First-principles data

## CsLaFeZr6Cl18 [P-31c]
r²SCAN+rVV10 results
volume: 27.0 Å3/atom
experiment: volume = 27.32 Å³/atom (diffraction)

## Ca4V2O9 [P-3c1]
r2SCAN results
volume: 12.4 Å3/atom

## Y6CoSn2 [Imm2, #44]
r2SCAN results
volume: 27.5 Å3/atom

## La2ScMg6 [P6/mmm]
r2SCAN results
volume: 26.7 Å3/atom

## Ba6Bi3O [Cmc21]
r²SCAN+rVV10 results
volume: 45.4 Å3/atom

## La2Zn3In3 [Pmmm, #47]
r2SCAN results
volume: 24.6 Å3/atom

## Sr3CaNb2O9 [P2_1/c, #14]
r2SCAN results
volume: 13.8 Å3/atom

## Cs4CdBi2 [R-3m]
r²SCAN+rVV10 results
volume: 56.4 Å3/atom

## Cs3NaPu2O9 [P-3m1, #164]
r2SCAN results
volume: 17.4 Å3/atom

## Zr5Zn4Al [P4/mmm, #123]
r2SCAN results
volume: 18.6 Å3/atom

## YRh2IrC [P4/mmm, #123]
r2SCAN results
volume: 14.5 Å3/atom

## Sr2Rh3AuBi4 [P-4m2, #115]
r²SCAN+rVV10 results
volume: 24.6 Å3/atom

## Ti2NbMn [P4/mmm, #123]
r2SCAN results
volume: 15.4 Å3/atom

## C2H9AgN2O2 [P2_1/c, #14]
r²SCAN+rVV10 results
volume: 8.6 Å3/atom

## Ba2SrZn2P4 [C2/m, #12]
r²SCAN+rVV10 results
volume: 24.4 Å3/atom

## Zr2Pt9Bi [P4/mmm]
r2SCAN results
volume: 16.8 Å3/atom

## RbAg2OsBr8 [P-1, #2]
r²SCAN+rVV10 results
volume: 29.1 Å3/atom

## Rh2NbGa [I4/mmm, #139]
r2SCAN results
volume: 14.7 Å3/atom

## K3Nd2TmSe6 [C2/m]
r²SCAN+rVV10 results
volume: 29.5 Å3/atom

## Tl2MnBr3F [Immm, #71]
r²SCAN+U+rVV10 results
volume: 27.1 Å3/atom

## La2Ni3AgGa4 [P-4m2]
r2SCAN results
volume: 18.2 Å3/atom

## SrRh4Zn8 [I4/mmm, #139]
r2SCAN results
volume: 15.8 Å3/atom

## Tl3CuTe2Se6 [C2/m, #12]
r²SCAN+rVV10 results
volume: 26.1 Å3/atom

## NaMg(SO4)2 [P-3m1]
r2SCAN results
volume: 12.7 Å3/atom